Formula	Symmetry	System	Method	Result	measured
Mn2Sc	Fd-3m	fixed ScOs2 cell	DFT (r2SCAN)	theoretical band gap 0.0 eV	-
PdTe	Fm-3m	-	DFT (r2SCAN)	density 8.991 g/cm³; mean distance to the nearest neighbour 2.785 Å; lattice constant a 5.571 Å; shortest distance from Pd to another atom 2.785 Å	PdTe (kotulskite, nickeline type, P63/mmc): density 9.18 g/cm³
CdAl2HfO6	P-6m2	-	DFT (LDA)	formation energy -2.4 eV per atom	-
Xe	Im-3m	+1.2% shear strain between [001] and [110]	DSH	theoretical band gap 10.3 eV	unstrained Xe (Fm-3m): optical gap 8.37 eV (n=1 exciton in vacuum-ultraviolet absorption)
C3Si2V	Cmc21	fixed MoSi2C3 cell	hybrid DFT (HSE06)	largest spin moment on one atom 1.156 μB	-
La4Y2Si3Se3	C2/m	-	PET-OMat-S (machine-learned potential)	lowest optical phonon at the zone centre (negative if imaginary) 88.58 cm⁻¹	-
AlLaO4Sr	I4mm	-	DFT (r2SCAN)	formation energy -3.4 eV per atom	-
Pb2Zn2S3Te	Amm2	on the lattice of Pb2Cd2S3Te	DFT (LDA)	theoretical band gap 0.7 eV	-
Cr4Mo2V3	P-3m1	at 15 GPa	MACE-MPA-0 (machine-learned potential)	volume 12 Å³ per atom	-
Al8Ge	I4/mmm	-	PBEsol+D3(BJ)	volume 16 Å³ per atom	-
Hf2MoO10W	Pm	+0.5% equibiaxial strain in (001)	HSE06@PBE	theoretical band gap 2.6 eV	-
CaGe3Te4	Pm	-	DFT (r2SCAN)	formation energy -0.5 eV per atom	-
AlN	P63/mmc	-	GW (G₀W₀@PBE)	theoretical smallest direct gap 4.020 eV	AlN (F-43m): smallest direct gap 5.93 eV (film, spectroscopic ellipsometry)
MoAu3	Pmmn	-	DFT (r2SCAN)	density of states within about 0.2 eV of the Fermi level 0.905 states/eV per atom; spin polarisation near the Fermi level 41.34 %; largest spin moment on one atom 1.531 μB	-
Heusler Co2GaMn	Fm-3m	-0.8% [110] uniaxial strain	DFT (PBEsol)	volume 11 Å³ per atom	-
Pb4CdS5	Immm	-	hybrid DFT (HSE06)	theoretical band gap 1.1 eV	-